Simulation summary

compound; symmetry; case; expt.; method; remark; result
Ag3PS4; Pmn21; -; optical gap = 2.43 eV (at room temperature, by diffuse reflectance); DFT-HSE06; -; calculated band gap Eg 2.24 eV
monoclinic zirconium nitride fluoride; P21/c, #14; -; -; DFT-HSE06; -; calculated minimum direct energy gap 3.78 eV
tetragonal lanthanum aluminum germanide; I41md, #109; -; volume = 23.23 Å³/atom (diffraction); DFT-r2SCAN; -; mean atomic volume 23.6 A^3/atom
tetragonal Ga2AlSb3; I-4m2, #119; -; -; r²SCAN+rVV10; -; mean atomic volume 28.7 A^3/atom
K2AsS3; C2/m; -; -; PBEsol, with the gap widened to HSE06's; -; "ion-clamped dielectric constant (Eg increased to the HSE06 value) 3.3; ε_static (Eg widened to the HSE06 value) 6.0"
hexagonal SrZnOSe; P63mc, #186; -; -; Boltzmann equation in r²SCAN+rVV10; -; "ratio of coherence conductivity κc to total lattice thermal conductivity κL at 300 K (BTE with the r2SCAN functional) 1.76 %; κL anisotropy (max/min) at 300 K from the r²SCAN phonon BTE 1.70; lowest principal lattice thermal conductivity at 300 K from the phonon Boltzmann equation with r2SCAN force constants 3.61 W/(m·K); mean relative spectral width of the phonon modes at 300 K from Boltzmann transport theory at the r²SCAN level 1.28 %; mean κ_lat at T = 300 K obtained by solving the phonon Boltzmann equation with r2SCAN force constants 5.31 W/(m·K)"
sulvanite Cu3NbTe4; P-43m, #215; temperature: 600, carriers: electrons, doping: 19; -; r²SCAN's bands with HSE06's correction to the gap (with spin-orbit coupling); -; calculated fundamental gap including spin–orbit effects 1.49 eV
tetragonal Sc2Rh5ZnB2; P4/mbm, #127; gap: HSE06; -; r²SCAN+rVV10, with independent particles; -; "thickness needed to block 193 nm light to OD 3 49 nm; n_film(193 nm) 1.56; extinction coefficient k of the film at 193 nm 2.19"
LiTaTeO6; R3; -; -; DFT-HSE06; -; BTE-calculated κ_latt in the direction of easiest heat flow at 300 K (DFT-HSE06) 15.16 W/(m·K)
cubic ordered SrSe0.75S0.25; Pm-3m, #221; temperature: 300, grain: 20; -; Boltzmann equation in r²SCAN+rVV10; -; "mean κ_lat at T = 300 K obtained by solving the phonon Boltzmann equation with r2SCAN force constants 9.89 W/(m·K); lowest principal lattice thermal conductivity at 300 K from the phonon Boltzmann equation with r2SCAN force constants 9.89 W/(m·K); κL anisotropy (max/min) at 300 K from the r²SCAN phonon BTE 1.00; mean relative spectral width of the phonon modes at 300 K from Boltzmann transport theory at the r²SCAN level 1.10 %; ratio of coherence conductivity κc to total lattice thermal conductivity κL at 300 K (BTE with the r2SCAN functional) 2.00 %; average lattice thermal conductivity at 300 K for a grain size of 20 nm (r2SCAN+rVV10) 3.28 W/(m·K)"
α-beryllium hydride; Ibam, #72; -; -; DFT-HSE06; -; calculated minimum direct energy gap 6.72 eV
cubic Dy2CdTe4; Fd-3m, #227; -; -; r²SCAN+rVV10; 4f levels left out; calculated minimum direct energy gap 0.28 eV